Calculated properties

Ga₃Al₃P₄Bi₂ in Pmm2 by r2SCAN → mh* (harmonic average over directions) 0.199 m_0
BeZnPb₂As₄ in I4̄2m by PET-OMAD-S (machine-learned potential) → E_form 0.0 eV/atom
Pb₅S₃Te₂ in C2/m by r2SCAN → mh* (harmonic average over directions) 0.152 m_0
columbium in Fddd, (010) biaxial strain, ε = +1.5% by r2SCAN → cell volume per atom 19 Å3/atom [observed: unstrained Nb (Im-3m): volume 18.07 Å³/atom (diffraction)]
LiRhF₄ in Cmmm by HSE06 (remark: without LO-TO splitting) → highest phonon wavenumber at q = 0 (without LO–TO splitting) 580 1/cm
K₄SnGeSe₂Te₂ in Pm by LDA → conduction-band effective mass 0.31 m_0
Zn₈S₃SeTe₄ in P3m1 by PET-OMat-S (machine-learned potential) → lowest zone-center optical phonon frequency (negative if imaginary) 20.39 1/cm, directionally averaged lattice thermal conductivity κL at room temperature 5.242 W m-1 K-1, in-plane (⊥ c) lattice thermal conductivity at room temperature 5.534 W m-1 K-1, lattice thermal conductivity in the c direction at room temperature 4.659 W m-1 K-1, κl,avg (300 K, no isotope scattering) 5.378 W m-1 K-1
ZrNb2Si2C5 in R3m by HSE06 → average DOS within approximately ±0.2 eV of the Fermi level 0.289 states/eV per atom
Co₂PdSn₄ in R3̄m, (0001) biaxial strain, ε = +2.25% by MACE-MPA-0 (machine-learned potential) → E_strained − E_unstrained 8.538 meV per atom, mean in-plane stress σ∥ (positive = tensile) 3.081 GPa
aluminium diboride in P6/mmm by r2SCAN → intrinsic resistivity at 300 K 4 micro-ohm cm
tetragonal perovskite monostrontium ruthenate in I4/mcm, (110) biaxial strain, ε = +0.5% by r2SCAN → total magnetic moment per atom 0.4 μB/atom [observed: unstrained SrRuO3 (orthorhombic perovskite, Pnma): saturation moment per atom 0.28 μB]
GaAlBP₃ in Imm2 by r2SCAN → cell volume per atom 17 Å3/atom
silver gallium ditelluride in I4̄2d by HLE17 → theoretical band gap Eg 0.8 eV [observed: band gap 1.32 eV (chalcopyrite, 298 K, direct)]
PdCuZn in I4mm by RPA@r²SCAN → E_form -0.3 eV/atom
niobium diarsenide in C2/m, (001) biaxial strain, ε = +0.5% by r2SCAN → length of lattice vector a 9.420 Å, unit-cell parameter b 3.435 Å, unit-cell parameter c 7.835 Å, ρ 7.323 g/cm3, avg. NN distance rNN 2.616 Å, shortest As–X distance (X in the first shell) 2.453 Å [observed: NbAs2 (C2/m): a = 9.356, b = 3.383, c = 7.797 Å (powder X-ray diffraction, on the paper's own axes); unstrained NbAs2 (monoclinic, C2/m): density 7.41 g/cm³]
HfMn₂Pt₉ in P3̄m1 by r2SCAN → average DOS within approximately ±0.4 eV of the Fermi level 0.639 states/eV per atom, spin polarisation in the vicinity of the Fermi level 15.53 %, Voigt–Reuss–Hill shear modulus 94.66 GPa, Young's modulus (Voigt–Reuss–Hill average) 250.2 GPa, second-order elastic constant C11 374.1 GPa, second-order elastic constant C12 173.1 GPa
ZnPbSn₂Te₄ in P2/m by HSE06 → cell volume per atom 31 Å3/atom
SnSiGe₂ in P3m1, (0001) biaxial strain, ε = +3% by PBEsol → average DOS within approximately ±0.2 eV of the Fermi level 0.087 states/eV per atom, E_strained − E_unstrained 18.69 meV per atom, mean in-plane stress σ∥ (positive = tensile) 3.968 GPa
Gd3GaO6 in R3 by r2SCAN → total magnetic moment per atom 2.1 μB/atom
BeZn₂Te₃ in Imm2 by optPBE-vdW → theoretical lowest direct bandgap 1.632 eV
Al₃PAs₂ in I4̄m2, at 2 gigapascals by r2SCAN (remark: doubtful: two programs disagree under PBEsol) → lattice thermal conductivity in the c direction at room temperature 49.60 W m-1 K-1
CsKAuP in P2₁/m by r2SCAN → cell volume per atom 32 Å3/atom
KSnFI₂ in P2₁/m, (001) biaxial strain, ε = +3% by LDA → E_strained − E_unstrained 4.445 meV per atom, mean in-plane stress σ∥ (positive = tensile) 0.722 GPa
Co₅Al₄Ge in P4/mmm by MACE-MPA-0 (machine-learned potential) → cell volume per atom 12 Å3/atom
Na₃HF₂ in Immm, -1.6% strain applied along the [001] axis by PBEsol → cell volume per atom 13 Å3/atom
In5PSb4 in R3m, +1.5% biaxial strain in the (0001) plane by HSE06 → cell volume per atom 34 Å3/atom
MgCd₂Se₂Te in Cmc2₁, lattice parameters set to MgZn₂Se₂Te values by r2SCAN → theoretical lowest direct bandgap 1.461 eV
SnMoO₄ in I4₁md by MACE-MPA-0 (machine-learned potential) (remark: not the ground state) → second-order elastic constant C44 73.56 GPa, polycrystalline Poisson's ratio ν (Hill average) 0.336, polycrystalline longitudinal sound velocity 7.022 km/s, shear sound speed (polycrystalline) 3.491 km/s, elastic Debye temperature θD 502.8 K
InAlGaP₃ in Cc by r²SCAN+D3(BJ)-ATM (remark: doubtful: it includes the strain energy of another functional's geometry) → E_form -0.5 eV/atom
Sn₂GeSi in C2, +1.2% strain applied along the [100] axis by HSE06 → cell volume per atom 28 Å3/atom
CdIn2PbCl6 in R3 by PBEsol → conduction-band effective mass 0.47 m_0
Sc₄PAs₃ in Cmmm, +3% strain applied along the [010] axis by PBEsol (remark: without LO-TO splitting) → highest phonon wavenumber at q = 0 (without LO–TO splitting) 302 1/cm